Computed values

crystal & symmetry & case & method & remark & result & lab value \\
\hline
CoAg & R-3m & - & HSE06 & - & computed energy band gap 0.00 eV & - \\
In2GaAlN4 & Amm2 & +0.5% uniaxial strain along [100] & PBEsol & - & computed energy band gap 0.69 eV & - \\
PtPd2Cu9 & P4/mmm & - & EAM (force field) & - & softest optical mode frequency at q = 0 (negative if unstable) 67.20 cm⁻¹ & - \\
Ba2SnIn & Cm & -4.5% uniaxial strain along [100], other dimensions held & r2SCAN & - & computed energy band gap 0.00 eV & - \\
RhTeBr & P3m1, No. 156 & - & r2SCAN & doubtful: it includes the strain energy of another functional's geometry & ΔEf -0.63 eV per atom & - \\
C2H6N10S2 & P-1, No. 2 & - & r2SCAN+D3(BJ) & - & softest optical mode frequency at q = 0 (negative if unstable) 94.72 cm⁻¹ & - \\
LiScPdGe (lithium scandium palladium germanide) & P4_222, No. 93 & - & PET-OMat-S (machine-learned potential) & - & ΔEf -0.49 eV per atom & - \\
CaCdMo2O8 (calcium cadmium molybdenum oxide) & I-4, No. 82 & in the SrCaMo2O8 lattice & PBEsol & - & average electron effective mass 1.00 mₑ & - \\
intermetallic WMoRuCu & Pmm2, No. 25 & - & OFR2 & - & average volume per atom 14.0 Å3/atom & - \\
WRuCoAl & Pmmm & - & BEEF-vdW & doubtful: it includes the strain energy of another functional's geometry & ΔEf -0.17 eV per atom & - \\
calcium acetylide-III & C2/m, No. 12 & - & PBEsol & - & average volume per atom 15.7 Å3/atom & CaC2 (P-1): volume 16.32 Å³/atom (diffraction) \\
CN & Pnnm, No. 58 & - & r2SCAN & - & average volume per atom 6.2 Å3/atom & - \\
intermetallic IrNiAg3Pt2 & Cm, No. 8 & - & r2SCAN & - & density 14.85 g/cm3; ⟨dNN⟩ 2.681 Å; unit-cell edge length a 9.238 Å; cell parameter along the b axis 2.757 Å; lattice parameter c 8.496 Å; conventional-cell β 94.45 degrees & - \\
Cd3WN4 (cadmium tungsten nitride) & I-42m, No. 121 & - & MACE-MPA-0 (machine-learned potential) & - & compression modulus 112 GPa & - \\
In4NSb3 & R3m, No. 160 & external pressure of 6 GPa & HSE06 & - & average volume per atom 27.0 Å3/atom & - \\
Fe2NiZnC (iron nickel zinc carbide) & P4/mmm, No. 123 & - & WC & - & average DOS within approximately ±0.2 eV of the Fermi level 0.789 states/eV per atom; near-EF spin polarization -24.49 %; largest on-site spin moment 1.528 μ_B & - \\